DFT results

Within hybrid DFT (HSE06), rhombohedral ordered Sn0.5Ge0.5Se (R-3m, no. 166) (+3% uniaxial strain along [11-20], other dimensions held) is found to have a calculated electronic band gap of 0.00 eV.

tetragonal ordered Ba0.5Sr0.5HfO3 (P4/mmm, no. 123) was studied in PET-OMAD-S (machine-learned potential), where its V/N equals 14.0 Å3/atom.

Within hybrid DFT (HSE06), tetragonal Sc4ZrN5 (I4/m, no. 87) is found to have a calculated electronic band gap of 0.00 eV.

monoclinic InNbO4 (P2/c, no. 13) (+1.5% uniaxial strain along [010]) was studied in DFT (r2SCAN), where its unit-cell parameter a equals 4.827 Å, its b-axis lattice constant equals 5.891 Å, its lattice parameter c equals 5.146 Å, its crystal density equals 6.167 g/cm^3, its average distance from each atom to its closest neighbor equals 1.957 Å and its minimum first-shell distance around Nb equals 1.887 Å. Experimentally, InNbO4 (P2/c) has a = 4.836, b = 5.771, c = 5.144 Å (powder X-ray diffraction, on the paper's own axes).

Within PBEsol+DMFT, orthorhombic MnOs6Al5 (Cmmm, no. 65) is found to have a long-time d-shell moment in the paramagnet (maximum over sites) of 2.488 Bohr magnetons and a maximum equal-time d-shell moment of 2.869 Bohr magnetons.

hexagonal MgSc2SiO6 (P-6m2, no. 187) was studied in SevenNet-0 (machine-learned potential) (remark: without LO-TO splitting), where its top zone-centre optical mode equals 1010 1/cm.

Within DFT (r2SCAN), W (Im-3m) (-2.25% uniaxial strain along [111]) is found to have a unit-cell parameter a of 3.163 Å, a crystal density of 19.31 g/cm^3, an average distance from each atom to its closest neighbor of 2.686 Å, a minimum first-shell distance around W of 2.686 Å, a largest W–ligand distance in the first coordination shell of 2.757 Å and a ⟨ε⊥⟩ of 0.641 %. Measurements on unstrained W (Im-3m) find a = 3.16 Å (powder, Debye-Scherrer X-ray diffraction) and a density of 19.4 g/cm³ (wire).

monoclinic Ta2WMo6 (C2/m, no. 12) (+2% uniaxial strain along [001]) was studied in hybrid DFT (HSE06), where its calculated electronic band gap equals 0.00 eV.

B20 RhGe (P213, no. 198) was studied in DFT (r2SCAN), where its V/N equals 14.8 Å3/atom. Measurements on RhGe (Pnma) find a volume of 15.01 Å³/atom (diffraction).

orthorhombic Ag2InSbSe4 (Fmm2, no. 42) was studied in DFT-PBEsol, where its ΔE relative to the I-4 configuration equals -13.66 meV/atom.

cubic Rb2CsYF6 (Fm-3m, no. 225) was studied in hybrid DFT (HSE06) (remark: doubtful: two programs disagree under PBEsol), where its median of the energy distribution of optical transitions equals 16.23 eV.

Within DFT-PBEsol, cubic Hf3Pb (Pm-3n, no. 223) is found to have a V/N of 21.5 Å3/atom.

Au (-1.5% biaxial strain in the (111) plane) was studied in DFT-PBEsol (remark: doubtful), where its total energy per atom referenced to zero strain equals 3.872 meV/atom.

Within PBEsol+DMFT, NiZrGeAs (P4/nmm) (at 8 GPa) is found to have a long-time d-shell moment in the paramagnet (maximum over sites) of 0.133 Bohr magnetons, a maximum equal-time d-shell moment of 0.969 Bohr magnetons and an effective mass enhancement of 1.228.

Within rVV10, tetragonal TaMnPt6 (P4/mmm, no. 123) is found to have a V/N of 16.0 Å3/atom.

Within MACE-MPA-0 (machine-learned potential), tetragonal Pd12CuSn3 (P4/mmm, no. 123) is found to have a lowest zone-center optical phonon frequency (negative if imaginary) of 49.63 1/cm.

Within SCAN+rVV10, hexagonal AuCuFe2O4 (P-6m2, no. 187) (+1.2% biaxial strain in the (0001) plane) is found to have a total magnetic moment per atom of 1.24 μB/atom.

Within MACE-MPA-0 (machine-learned potential), tetragonal NiPdSi (P4/nmm, no. 129) (remark: without LO-TO splitting) is found to have a top zone-centre optical mode of 345 1/cm.

Within GAM, trigonal Cu2FeAlO4 (P-31m, no. 162) (remark: doubtful: it includes the strain energy of another functional's geometry) is found to have an E_f of -1.16 eV per atom.

tetragonal In2MoO6 (I-42m, no. 121) was studied in DFT (r2SCAN), where its incompressibility equals 152 GPa.

Within DFT (r2SCAN), K2PbAs2 (Ibam) is found to have an incompressibility of 19 GPa.

Within MACE-MPA-0 (machine-learned potential), orthorhombic MgGa2O4 (Cmce, no. 64) is found to have an E_f of -2.23 eV per atom.

trigonal La3Y2ScO9 (P3m1, no. 156) was studied in BEEF-vdW (remark: doubtful), where its average electron effective mass equals 1.85 m₀.

Within r2SCAN+SOC, hexagonal CdO (P63/mmc, no. 194) is found to have a N(E) within ~0.2 eV of EF of 0.154 states/eV per atom and a ⟨vF⟩ of 1.888 10⁵ m/s.

LaNiCuSi2 (P4/nmm) (+1% biaxial strain in the (001) plane) was studied in rSCAN, where its N(E) within ~0.2 eV of EF equals 0.381 states/eV per atom.

Within DFT-PBEsol, orthorhombic BiSbTe (Pnma, no. 62) is found to have a calculated electronic band gap of 0.00 eV.

Within SCAN+rVV10, orthorhombic CaMgPb2P4 (Aem2, no. 39) (remark: doubtful: it includes the strain energy of another functional's geometry) is found to have a ΔE relative to the I-4 configuration of 18.91 meV/atom.

orthorhombic RbCuCaS2 (Cmme, no. 67) was studied in hybrid DFT (HSE06), where its E_f equals -1.30 eV per atom.

Within HSEsol, hexagonal LaB4C4 (P-6m2, no. 187) is found to have a calculated electronic band gap of 0.00 eV.

Within hybrid DFT (HSE06), rhombohedral AgAsSeS (R3m, no. 160) is found to have a V/N of 20.2 Å3/atom.

Within DFT (r2SCAN), tetragonal Rb2CoF4 (I4/mmm, no. 139) (+2% uniaxial strain along [110], other dimensions held) is found to have a total magnetic moment per atom of 0.43 μB/atom.

Within DFT-PBEsol, triclinic Ni4Ge (P-1, no. 2) (on the lattice of Pd4Ge) is found to have an average distance from each atom to its closest neighbor of 2.503 Å and a mean bond length between the Ni site and its 12 nearest neighbours of 2.768 Å.